First-principles data

With mBJ, we obtain for a neutral H vacancy in LiH2SeI (Pmma) (40-atom cell) a total spin magnetic moment of the cell of 1 μB and a maximum atom-resolved spin moment of 0.458 μB.
Calculations on the (100) surface of Zn6S5Te (C2) (11.6 Å film) with hybrid DFT (HSE06) yield a surface energy σ of 0.45 J m-2.
Calculations on the neutral hydrogen self-interstitial (H(i)) in Cs2H4Pd (P42/mnm, #136) (28-atom supercell, elemental reference states) with DFT-PBEsol yield a defect formation enthalpy ΔHf of 0.75 eV.
Calculations on an AgBr4ClPb2(100) slab (C2/m, #12) (slab thickness = 11.9 Å) with MS1 yield an ionisation energy of 6.45 eV.
With DFT (r2SCAN), we obtain for a BaCu2Si2Sr(11-20) slab (P-3m1, #164) (slab thickness = 6.1 Å) a calculated band-gap energy of 0.00 eV.
Calculations on La2Mn2O3Se2 (I4/mmm) with hybrid DFT (HSE06) (remark: not the ground state; doubtful) yield a calculated band-gap energy of 1.86 eV. As measured, La2Mn2O3Se2 (I4/mmm) has an optical gap of 1.38 eV (powder, absorption onset).
Calculations on a 2D sheet of BiCuZn (Cmcm, #63) (N = 2 layers) with vdW-DF2 (remark: doubtful: the k-mesh, or the interpolation on it, may be too coarse) yield a cleaving energy of 0.26 J m-2.
With GAM, we obtain for AgAl2Co (P-3m1, #164) (remark: doubtful) a mean Fermi velocity ⟨vF⟩ of 4.838 10⁵ m/s.
Calculations on a neutral indium vacancy defect (Vac(In)) (site 2 of 3) in Ag4CuIn3 (P3m1, #156) (32-atom supercell, elemental reference states) with r2SCAN+D3(BJ)-ATM (remark: doubtful: it includes the strain energy of another functional's geometry) yield a defect formation enthalpy ΔHf of 0.45 eV.
Calculations on C2Cr3Mo2 (C2/m, #12) with PET-OMat-S (machine-learned potential) yield a formation energy of -0.10 eV atom⁻¹.
Calculations on InPRb (C2/m, #12) with hybrid DFT (HSE06) yield a calculated widest band gap in the vicinity of the Fermi level of 1.119 eV and a calculated HOMO-LUMO energy gap ΔEHL of 1.119 eV.
With optB88-vdW, we obtain for a nitrogen-on-oxygen substitution (N(O)) in F2OTe (Pca21, #29) (25% N substitution) a calculated widest band gap in the vicinity of the Fermi level of 1.888 eV and a calculated HOMO-LUMO energy gap ΔEHL of 0.297 eV.